Simulation summary

Ti2CoAl [I4/mmm, no. 139] by DFT (PBEsol) => V/N 14.0 Å³/atom
CoGeO3 [R32, no. 155], antiferromagnetic order between adjacent (10-10) planes by r2SCAN meta-GGA => V/N 9.7 Å³/atom; vs experiment: CoGeO3 (C2/c): volume = 11.11 Å³/atom (diffraction)